{"formula": "BiAuTe", "sg": "C2/c", "case": "(010) surface", "xc": "r2SCAN+rVV10", "surface energy [J/m2]": 0.4}
{"formula": "K2PtCl6-type rubidium hexachlorotitanate", "xc": "r2SCAN+rVV10", "energy of formation [eV/atom]": -2.2, "measured": "formation enthalpy -1778 kJ/mol (powder, 298.15 K, National Bureau of Standards evaluation of solution calorimetry and decomposition pressures)"}
{"formula": "YAl(BO3)2", "sg": "R-3", "case": "temperature: 300, grain: 20", "xc": "DFT (PBEsol)", "lattice thermal conductivity in its best direction at 300 K by the Boltzmann equation in PBEsol [W/(m K)]": 11.20, "mean lattice thermal conductivity with one isotope of each element at 300 K by the Boltzmann equation in PBEsol [W/(m K)]": 10.42, "share of the heat-carrying phonons' scattering that is by four-phonon collisions at 300 K by the Boltzmann equation in PBEsol [%]": 4.2, "free path beyond which half of the heat is carried at 300 K by the Boltzmann equation in PBEsol [nm]": 45.0, "lattice thermal conductivity along a at 300 K by the Boltzmann equation in PBEsol [W/(m K)]": 11.20, "lattice thermal conductivity along b at 300 K by the Boltzmann equation in PBEsol [W/(m K)]": 11.20}
{"formula": "infinite-layer SrCuO2", "sg": "P4/mmm", "xc": "r2SCAN+U", "shear modulus [GPa]": 74, "Young's modulus [GPa]": 185}
{"formula": "cristobalite-like germanium diselenide", "sg": "I-42d", "xc": "r2SCAN meta-GGA", "electronic permittivity by r2SCAN": 6.93}
{"formula": "NaGe2Br5", "sg": "C2", "case": "(40-3) surface", "xc": "r2SCAN+rVV10", "surface energy [J/m2]": 0.2}
{"formula": "PrCuO3", "sg": "R-3c", "xc": "r2SCAN+U", "bulk modulus [GPa]": 180}
{"formula": "pyrite-type NiSe2", "sg": "Pa-3", "case": "temperature: 300", "xc": "Boltzmann equation in r2SCAN", "remark": "without scattering by spins", "mean lattice thermal conductivity in r2SCAN at 300 K [W/(m K)]": 9.23, "lattice thermal conductivity in its worst direction at 300 K by the Boltzmann equation in r2SCAN [W/(m K)]": 9.23, "ratio of the best direction's lattice thermal conductivity to the worst's at 300 K by the Boltzmann equation in r2SCAN": 1.00}
{"formula": "SrCu3O4", "sg": "Pm-3n", "case": "element: Sr", "xc": "harmonic phonons in HSE06 (with PBEsol+U's Born charges)", "lowest optical phonon at Γ (negative if imaginary) by HSE06 [cm⁻¹]": 157, "highest phonon at Γ without the LO shift by HSE06 [cm⁻¹]": 554, "lowest phonon among the waves that double the cell (negative if imaginary) by HSE06 [cm⁻¹]": 86, "most imaginary phonon (negative, or 0 if there is none) by HSE06 [cm⁻¹]": 0, "top of the phonon spectrum by HSE06 [cm⁻¹]": 556, "mean phonon frequency by HSE06 [cm⁻¹]": 306}
{"formula": "Si4N5", "sg": "C2/m", "xc": "HSE06 hybrid DFT", "theoretical band gap [eV]": 4.1}
{"formula": "K2Ba2Mg7Ga4F24", "sg": "Fd-3m", "xc": "r2SCAN meta-GGA", "volume [Å³/atom]": 13}
{"formula": "tantalum trichloride (TaCl3)", "sg": "P-62m", "xc": "r2SCAN+rVV10", "net moment [μB/atom]": 0.0}
{"formula": "Li2YZr2N4", "sg": "R-3m", "xc": "DFT (PBEsol)", "net moment [μB/atom]": 0.0}
{"formula": "PdHgAs(102)", "sg": "I4/mmm", "xc": "DFT (PBEsol)", "work function [eV]": 4.5}
{"formula": "In2ZrSe3", "sg": "P21/m", "xc": "G0W0@r2SCAN", "electrons' onset of fast impact ionisation by G0W0 [eV]": 3.5, "theoretical band gap by G0W0, as the ionisation rates use it [eV]": 0.56, "holes' onset of fast impact ionisation by G0W0 [eV]": 3.7, "lifetime of electrons 15 eV above the conduction bottom by G0W0 [fs]": 0.43}
{"formula": "V2O5", "sg": "P21/m", "case": "no spin", "xc": "r2SCAN+U+rVV10", "density [g/cm³]": 3.54, "measured": "V2O5 (orthorhombic, Pmmn): density 3.35 g/cm³"}
{"formula": "LaSmTa2O8", "sg": "P2", "xc": "r2SCAN meta-GGA", "bulk modulus [GPa]": 154}
{"formula": "Sr2WO5", "sg": "P212121", "xc": "r2SCAN+U", "density [g/cm³]": 6.60}
{"formula": "TlSbO2", "sg": "Pbcm", "xc": "r2SCAN meta-GGA", "volume [Å³/atom]": 21}
{"formula": "GaGeAsSe", "sg": "P63mc", "xc": "r2SCAN+rVV10", "volume [Å³/atom]": 25}
{"formula": "BaSnTeO6", "sg": "P312", "xc": "r2SCAN meta-GGA", "theoretical band gap [eV]": 3.5}
{"formula": "titanium sesquioxide (Ti2O3)", "sg": "Pbca", "xc": "r2SCAN+U", "theoretical Kane energy of the transition across the least direct gap [eV]": 0.00, "theoretical height of the onset of absorption above the band gap [eV]": 0.07, "birefringence at 589 nm": 0.566, "refractive index at 589 nm": 2.18}
{"formula": "ordered Ge0.5Si0.5", "sg": "R-3m", "xc": "HSE06 hybrid DFT", "volume [Å³/atom]": 21}
{"formula": "Ru2WO6", "sg": "Pna21", "xc": "r2SCAN+U", "energy of formation [eV/atom]": -1.6}
{"formula": "LiTl2MoF6", "sg": "Fm-3m", "xc": "r2SCAN+U", "theoretical least direct gap [eV]": 3.50}
{"formula": "ZnHf4S8", "sg": "F-43m", "xc": "r2SCAN+rVV10", "shear modulus [GPa]": 32, "Young's modulus [GPa]": 83}
{"formula": "Bi6TeO12", "sg": "R-3", "case": "temperature: 300", "xc": "derived from AMSET without the carriers' screening of phonons (r2SCAN's bands fitted to HSE06's, with spin-orbit coupling), and from the phonons' Boltzmann equation (r2SCAN+rVV10)", "peak figure of merit with electrons at 900 K for the lattice scaled from 300 K": 0.23}
{"formula": "WAs2Te2", "sg": "P3m1", "xc": "r2SCAN+rVV10", "net moment [μB/atom]": 0.0}
{"formula": "Sc4TaN5", "sg": "Immm", "xc": "r2SCAN meta-GGA", "volume [Å³/atom]": 11}
{"formula": "MnAlBO4", "sg": "Pnma", "xc": "r2SCAN+U", "energy of formation [eV/atom]": -2.8}
{"formula": "Ta2WB2", "sg": "P4/mbm", "xc": "r2SCAN meta-GGA", "spin polarisation of the current, negative for the minority spin [%]": 0.00, "lowest plasma frequency of any direction [eV]": 3.00, "highest plasma frequency of any direction [eV]": 3.75, "resistivity times mean free path [10⁻¹⁶ Ω m²]": 25.0, "resistivity times mean free path, along the best axis [10⁻¹⁶ Ω m²]": 18.1, "resistivity times mean free path, along the worst axis [10⁻¹⁶ Ω m²]": 30.8}
{"formula": "CsLiZn2Te3(101)", "sg": "P42/mmc", "xc": "r2SCAN+rVV10", "surface energy [J/m2]": 0.3}